compound; space group; measured; functional; remark; result
CaO4Br2; Ccce; -; HSE06+D3; -; lowest optical phonon at the zone centre (negative if imaginary) 74.57 cm⁻¹
TaTi₂Si₆; C222, no. 21; -; SCAN+rVV10; -; formation energy -0.51 eV/atom
SrGeTeO₆; P312, no. 149; volume 13.34 Å³/atom (diffraction); SevenNet-l3i5 (machine-learned potential); -; volume 14.0 Å³/atom
Ga₅AlAs₄Bi₂; P3m1, no. 156; -; r²SCAN; without LO-TO splitting; highest zone-center phonon 325 cm-1
Co₂YP₂; I4/mmm, no. 139; -; HSE; -; "elastic constant C13 105.8 GPa; elastic constant C33 293.6 GPa; elastic constant C44 137.4 GPa; largest spin moment on one atom 1.044 μB; Poisson's ratio (Hill average) 0.209; longitudinal speed of sound in a polycrystal 7.050 km/s"
IrHf₂Si₂; Immm, no. 71; -; HSE; -; volume 16.2 Å³/atom
NbMoS4; Amm2; -; r2SCAN+D3(BJ); -; formation energy -1.16 eV/atom
PbSi₃CGe₃; Amm2, no. 38; -; DFT-LDA; doubtful: it includes the strain energy of another functional's geometry; formation energy 0.44 eV/atom